ilmenite-type BiNaO<sub>3</sub>; rev-vdW-DF2; volume per atom: 14.7 Å3/atom; vs lab value: volume = 14.31 Å³/atom (diffraction)
Magnéli phase O<sub>7</sub>Ti<sub>4</sub>; HSEsol; ΔE<sub>f</sub>: -3.23 eV per atom; vs lab value: formation enthalpy = -3404.5 kJ/mol (single crystal, 298.15 K, 3rd law equilibria)